Simulation summary

Compound  Functional  Volume [Å³/atom]  experiment
chenite (Pb₄CuS₂O₁₄H₆)  r2SCAN  12.2  volume 12.11 Å³/atom (diffraction)